When Fe (Im-3m) is measured, the mean surface energy is 2.1 J/m² (generally measured just below the melting point). When the (110) surface of bcc Fe (Im-3m) (17.7 Å film) is calculated with SevenNet-l3i5 (machine-learned potential), the surface energy is 1.51 J m-2.
We ran PBEsol on a neutral Al vacancy in In2GaAlN4 (I-4) (32-atom cell) and found that its net magnetic moment of the simulation cell (spin only) is 3 μB and its largest on-site spin moment is 0.444 μB.
When ordered In0.4Ga0.6P (11-20) (R3m) (7.9 Å thick layer) is calculated with PBEsol, the surface energy is 0.71 J m-2.
We ran PBEsol on Mo2Nb (10-10) (P-3m1) (13.1 Å thick layer) (remark: doubtful: the cells may differ in a second way, such as a distortion that only some of them made, so their differences needn't come from the stated change) and found that its surface energy is 2.56 J m-2.
When GaSe (P63mc) is measured, the band gap is 3.5 eV (film, 1 layer, 77 K, scanning tunnelling spectroscopy). We ran HSE06@PBE on a sheet of delta-GaSe (P63mc) (2 layers) and found that its calculated minimum direct band gap is 2.382 eV.
We ran PBE on a V_Ge^0 center (4-fold site) in ordered Ge2Sn0.5Si0.5N4 (R3m) (28-atom host supercell, chemical potentials taken from the elemental phases) (remark: doubtful: it includes the strain energy of another functional's geometry) and found that its E_form is 7.82 eV.
We ran LDA on the (100) surface of GaAl4P5 (Imm2) (3.9 Å film) and found that its electron affinity χ is 3.98 eV.
We ran PBE on Al4GeO8 (C2/m) and found that its atomic volume is 10.2 Å^3/atom.
When WNbO4 (100) (Cmmm) (10.5 Å thick layer) is calculated with r2SCAN, the average distance from each atom to its closest neighbor is 1.958 Å, the separation of the film's two opposite outermost atomic planes is 9.867 Å and the shortest interatomic contact is 1.829 Å.
We ran LDA on a two-dimensional (2D) nanosheet of ScSbSe2Te (R3m) (1-layer-thick film) (remark: doubtful) and found that its ionisation energy is 6.24 eV.
We ran PBE on hcp Ru (P63/mmc) and found that its density of states N(E) averaged over approximately EF ± 0.4 eV is 0.818 states/eV per atom.
When a sheet of LaLu3Te12 is calculated with SevenNet-0 (machine-learned potential) (remark: doubtful: the cell and its end members may not have kept one structure), the enthalpy of mixing from the two-dimensional end members LaTe3 and LuTe3 of the same structure type is 5.538 meV/atom.
We ran PBEsol on NiPtCo (11-20) (P3m1) (5.2 Å thick layer) and found that its surface energy is 2.37 J m-2.
We ran PBEsol on the (11-20) surface of WMoN2 (P-6m2) (7.1 Å film) and found that its vacuum work function is 4.52 eV.
We ran LDA on a Si_Sn^0 center (site 3 of 3) in ordered Si0.5Sn0.5 (Imm2) (30-atom supercell) and found that its mean outward displacement of first-shell atoms from the defect site is -0.181 Å and its maximum host-atom displacement Δr_max is 0.195 Å.
We ran r2SCAN+rVV10 on the (11-20) surface of InGaSb2 (P3m1) (9.1 Å film) (remark: doubtful: it includes the strain energy of another functional's geometry) and found that its surface energy is 0.49 J m-2.
We ran PBEsol on the (11-20) surface of CdAg (P-6m2) (9.0 Å film) (remark: doubtful) and found that its density of states N(E) averaged over approximately EF ± 0.2 eV is 0.334 states/eV per atom.
When a two-dimensional (2D) nanosheet of PbI2 (P63mc) (4-layer stack) is calculated with RPBE+D3, the electron affinity χ is 3.41 eV.
We ran PBE on scheelite-type HfGeO4 (001) (5.3 Å thick layer) and found that its electron affinity χ is 4.13 eV.
When a neutral S-on-Sn antisite in TiSnS3Se (P3m1) (24-atom cell, from the pure elements) is calculated with PBE+D3(BJ), the E_form is 2.54 eV.
When Fe2CaP2 (101) (I4/mmm) (10.7 Å thick layer) is calculated with PBE (remark: doubtful), the calculated energy band gap is 0.00 eV.
In the lab, Sn3N4 (Fd-3m) shows an ionisation energy of 5.9 eV (film). We ran SCAN on beta-Sn3N4 (0001) (P63/m) (8.7 Å thick layer) and found that its ionisation energy is 5.92 eV.
When a sheet of NiO8ICl (R3) (2 layers) is calculated with LDA (remark: doubtful), the conduction-band effective mass is 4.95 m_e.
When Cd2AsCl (11-20) (P3m1) (6.7 Å thick layer) is calculated with MACE-MPA-0+D3(BJ) (machine-learned potential), the surface energy is 0.29 J m-2.
When TaN (10-10) (P-62m) (16.5 Å thick layer) is calculated with PBE, the density of states N(E) averaged over approximately EF ± 0.2 eV is 0.241 states/eV per atom.
When a V_Sn^0 center (site 3 of 3) in Sn6CuAu5 (P-3m1) (36-atom supercell) is calculated with RPBE, the density of states N(E) averaged over approximately EF ± 0.4 eV is 0.354 states/eV per atom.
We ran PBEsol on SnCdSb2 (P3m1) and found that its a is 4.605 Å and its unit-cell edge length c is 7.494 Å.
When RuMo (Pm-3m) is calculated with r2SCAN+D3(BJ)-ATM (remark: doubtful), the atomic volume is 14.8 Å^3/atom.
We ran r2SCAN on B27 TiSi (001) (7.4 Å thick layer) and found that its density of states N(E) averaged over approximately EF ± 0.2 eV is 0.941 states/eV per atom.
When a Sb_Si center (site 2 of 2) in PdPtSi2 (Pmn21) (doped with 6.25% antimony) is calculated with r2SCAN, the a is 3.587 Å, the unit-cell edge length b is 5.635 Å, the unit-cell edge length c is 6.061 Å, the mean distance between the dopant and its 8 nearest neighbours is 2.743 Å and the ΔV_atom/V_atom is 2.440 %.
When ZrHfCN (11-20) (R3m) (4.9 Å thick layer) is calculated with PBE, the surface energy is 3.20 J m-2.
When a sheet of InSbTeSe2 is calculated with PBEsol, the enthalpy of mixing from the two-dimensional end members InSbTe3 and InSbSe3 of the same structure type is 22.87 meV/atom.